r2SCAN predicts that AgCd<sub>5</sub> (space group I4/mcm) has a density of 8.429 g/cm³, a mean distance to the nearest neighbour of 2.855 Å, a lattice constant a of 6.948 Å, a lattice constant c of 10.94 Å and a mean distance from the Cd site to its first shell of neighbours of 3.038 Å.
r2SCAN+D3(BJ) gives KAg<sub>2</sub>PCl<sub>6</sub> (space group R3) (remark: doubtful) a lattice constant c of 19.96 Å.
GW (G0W0@r2SCAN) predicts that chromium selenide bromide (space group C2/m) (UUD spin structure) has a computed band gap of 2.35 eV.
BLYP predicts that Sc<sub>2</sub>O (space group P-3m1) has a volume of 16.2 Å³/atom.
LDA gives Mg<sub>2</sub>ZnO<sub>3</sub> (space group P2<sub>1</sub>/m) a computed band gap of 2.06 eV.
HSE06 predicts that Sr<sub>2</sub>Ca<sub>2</sub>AsBiO (space group I4mm) ((110)-plane biaxial strain: -1.5%) has a computed smallest direct gap of 1.557 eV and a median energy of the optical transitions of 4.543 eV.
r2SCAN gives AgAu<sub>2</sub>PdIn<sub>2</sub> (space group P3m1) a formation energy of -0.23 eV/atom.
LDA (VWN) predicts that Y<sub>2</sub>CoNi<sub>4</sub>Si<sub>3</sub> (space group P-4m2) (+2% axial strain in the [100] direction) has a net magnetic moment of 0.19 μB/atom.
r2SCAN gives infinite-layer SrCuO2 (space group P4/mmm) (-3.6% biaxial strain in the (100) plane, other dimensions held) a density of states within about 0.2 eV of the Fermi level of 0.167 states/eV per atom, a mean Fermi velocity of 7.047 10⁵ m/s, an energy relative to the unstrained cell of 32.84 meV/atom and a mean in-plane stress, positive in tension of -12.26 GPa.
r2SCAN predicts that Mg2Zn3S5 (space group Imm2) (+0.5% uniaxial strain along [010]) has a hole mass (harmonic mean over directions) of 0.553 m_e, an energy relative to the unstrained cell of 0.106 meV/atom and a uniaxial stress, positive in tension of 0.382 GPa.
BLYP+D3 gives LiC<sub>2</sub>O<sub>2</sub> (space group C2/m) a formation energy of -1.23 eV/atom.
PET-OMat-S (machine-learned potential) gives MgAgAs-type ErNiSb a bulk modulus of 93 GPa.
TM predicts that Y6Al2O (space group Fm-3m) (remark: doubtful: it includes the strain energy of another functional's geometry) has a formation energy of -0.85 eV/atom.
PBEsol predicts that Y<sub>2</sub>GaAlN<sub>4</sub> (space group C2/m) (-1% axial strain in the [010] direction) has a hole mass (harmonic mean over directions) of 0.521 m_e, an energy relative to the unstrained cell of 0.624 meV/atom and a uniaxial stress, positive in tension of -1.729 GPa.
BEEF-vdW gives Rb<sub>2</sub>CdPbTe<sub>4</sub> (space group I-42m) a bulk modulus of 14 GPa.
PBEsol gives Ba2SrHf3O9 (space group P4/mmm) a density of 8.189 g/cm³, a mean distance to the nearest neighbour of 2.229 Å, a lattice constant a of 4.129 Å, a lattice constant c of 12.39 Å and a mean distance from the Hf site to its 6 nearest neighbours of 2.065 Å.
SCAN+rVV10 gives anatase-type ZrO2 (space group I41/amd) a computed smallest direct gap of 4.701 eV. Experiment gives ZrO2 (monoclinic, P21/c) a smallest direct gap of 5.3 eV (electron energy loss spectroscopy).
DD-r2SCANH predicts that Mg<sub>2</sub>PbZnSe<sub>4</sub> (space group Pm) has a computed smallest direct gap of 2.692 eV and a median energy of the optical transitions of 5.914 eV.
PET-OMat-S (machine-learned potential) predicts that MgAg2SiS2TeSe (space group Cc) has a volume of 27.5 Å³/atom.
r2SCAN+D3(BJ) gives Hf3ZrS8 (space group R-3m) (+3.6% uniaxial strain along [1-100]) a hole mass (harmonic mean over directions) of 0.884 m_e, an energy relative to the unstrained cell of 12.21 meV/atom and a uniaxial stress, positive in tension of 4.793 GPa.
r2SCAN+SOC gives Rb3MnH6 (space group No. 225) a net magnetic moment of 0.20 μB/atom.
PBEsol gives Sc<sub>2</sub>Cu (space group I4/mmm) an elastic constant C13 of 55.52 GPa, an elastic constant C33 of 107.0 GPa, an elastic constant C44 of 42.34 GPa, a Poisson's ratio (Hill average) of 0.295, a longitudinal speed of sound in a polycrystal of 5.233 km/s and a transverse speed of sound in a polycrystal of 2.820 km/s.
vdW-DF-cx predicts that Fe<sub>5</sub>Hg (space group Cmmm) (remark: doubtful: it includes the strain energy of another functional's geometry) has a formation energy of 0.19 eV/atom.
r2SCAN predicts that PdAu<sub>2</sub>Sn<sub>4</sub> (space group R-3m) has a density of states within about 0.2 eV of the Fermi level of 0.401 states/eV per atom.